DFT results

Calculations on GaPtMn2 (space group Pmmm, #47) ([010] axis strained uniaxially by -2%) with GGA-PBEsol yield an average volume per atom of 13.5 Å^3/atom.
With GGA-PBE, we obtain for Sn2ZrSr3O9 (space group Cmmm, #65) (cell parameters taken from Ba3ZrSn2O9) an average nearest-neighbor distance ⟨d_NN⟩ of 2.252 angstrom and an average distance from the Sr site to its 12 nearest neighbors of 2.973 angstrom.
Calculations on Sn4ZrS8Se2 (space group P3m1, #156) with PET-MAD-S 1.6+D3(BJ) (machine-learned potential) yield a softest optical mode frequency at q = 0 (negative if unstable) of 15.18 cm^-1.
With PET-MAD-S 1.6 (machine-learned potential), we obtain for InSb-IV (space group Cmcm, #63) an E_f of -0.05 eV/atom. Experimentally, InSb (zincblende, F-43m) has a formation enthalpy of -30.5 kJ/mol (300 K).
Calculations on AlH3 (space group R-3c, #167) (ε_biax = -1.6% in the (0001) plane) with GGA-PBEsol yield an average volume per atom of 7.8 Å^3/atom. Measurements on unstrained AlH3 (Pnnm) find a volume of 9.52 Å³/atom (293 K, diffraction).
Calculations on CdCl2-type NiCl2 (space group R-3m) (-1% biaxial strain in the (0001) plane) with TASK yield a theoretical band gap E_g of 2.30 eV. Experiment gives unstrained NiCl2 (R-3m) a band gap of 4.7 eV.
Calculations on Ni3CoTi4Si4 (space group Pm, #6) with r²SCAN yield an average distance from the Co site to its 12 nearest neighbors of 2.604 angstrom.
Calculations on příbramite (CuSbSe2) (space group Pnma, #62) (ε_biax = +1.5% in the (001) plane) with GGA-PBEsol yield a reciprocal of the direction-averaged inverse hole effective mass of 1.262 mₑ.
With GGA-PBEsol, we obtain for PtFe (space group R-3m, #166) (ferromagnetic (10-11) planes stacked antiferromagnetically) a density of states N(E) averaged over approximately E_F ± 0.4 eV of 1.171 states/eV per atom, a maximum local spin moment of 2.664 μ_B and an energy difference E − E(FM start) of 85.92 meV per Fe atom. Measurements on PtFe (chemically ordered) find an ordered moment of 2.8 μB (for Fe, neutron diffraction).
With GGA-PBEsol, we obtain for TaSiGe2 (space group P-4m2) (remark: without LO-TO splitting) a highest phonon wavenumber at q = 0 (without LO–TO splitting) of 325 cm^-1.
Calculations on AuNaTe (space group P63/mmc, #194) ([0001] axis strained uniaxially by -0.5%) with GGA-PBE yield a cell length a of 4.702 angstrom, a c-axis lattice parameter of 8.643 angstrom, a crystallographic density D_x of 6.974 g/cm3, an average nearest-neighbor distance ⟨d_NN⟩ of 2.967 angstrom, a shortest Au nearest-neighbour distance of 2.715 angstrom and a longest Au–neighbour distance in the first coordination sphere of 2.715 angstrom. As measured, unstrained AuNaTe (P63/mmc) has a = 4.567, c = 8.483 Å (diffraction).
Calculations on MoCrSi2 (space group P21) with revPBE yield a density of states N(E) averaged over approximately E_F ± 0.2 eV of 0.822 states/eV per atom and a spin polarisation of the electronic states near the Fermi level of 12.73 %.